Calculated properties

formula, symmetry, system, functional, remark, volume [Å³ per atom], experiment
Mo3ReS8, P-6m2, pressurized to 6 GPa, r²SCAN+D3(BJ)-ATM, -, 16, -
BCErMn, P4_1, -, PBE, -, 13, -
O4RuV, Cmmm, +1.2% strain applied along the [001] axis, CHGNet 0.3.0 (machine-learned potential), doubtful: it relaxed to a cell whose proportions differ from the given one's by over 8%, 11, -
ilmenite-type O3TiZn, -, (11-20)-plane biaxial strain: -1.2%, MACE-MPA-0 (machine-learned potential), -, 11, -
Mo2N3V, Cmc2_1, -, PBEsol, -, 9, -
CLi6Se, P-6m2, -, r²SCAN, doubtful, 13, -
As2In4PSb, P-42m, -, PBEsol, -, 29, -
rock-salt CaS, Fm-3m, at 0.5 GPa, SevenNet-0 (machine-learned potential), -, 23, CaS (Fm-3m) at ambient pressure: volume 23.03 Å³/atom (diffraction)
Co3Mn3Pt2, P4mm, (001)-plane biaxial strain: +1%, PBE, not the ground state, 13, -
MoPdTe4, P-3m1, -, LDA, -, 24, -
AgCu2Sn, R-3m, at 3 GPa, PBEsol, -, 15, -
AlAsGaN, P-6m2, -, PBE+D3(BJ), -, 20, -
B20 NiSi, P213, -1.2% biaxial strain in the (001) plane, CHGNet 0.3.0 (machine-learned potential), -, 11, unstrained NiSi (Pnma): volume 12.15 Å³/atom (diffraction)
B3InN4, P-6m2, -, LDA, -, 12, -
Br2F2Ti, Cmmm, (010)-plane biaxial strain: -0.8%, MACE-MPA-0+D3(BJ) (machine-learned potential), -, 25, -
Sb2SSeTe, R3m, -0.75% biaxial strain in the (0001) plane, PBE+D3(BJ), -, 27, -
hexagonal diamond Sn, P6_3/mmc, -, LAK, -, 38, "Sn (I41/amd): volume 27.06 Å³/atom (298 K, diffraction)"
RbBiO2, C2/c, -, PBE, -, 23, -
C2GeSi2, R3m, pressurized to 1.5 GPa, GFN1-xTB (tight binding), doubtful: it relaxed to a cell whose proportions differ from the given one's by over 8%, 14, -
Hf2O6Ti, C222, -, PBE, -, 23, -
DyMn3P3, Pnma, -, PBE, -, 16, -
Ag2NaSbTe4, I-42m, -, LDA, -, 34, -
Ni3Ag2CuSn2, Pmm2, -, PBEsol, -, 14, -
ordered AlP0.75As0.25, Cm, (001)-plane biaxial strain: +3.6%, GFN1-xTB (tight binding), -, 22, -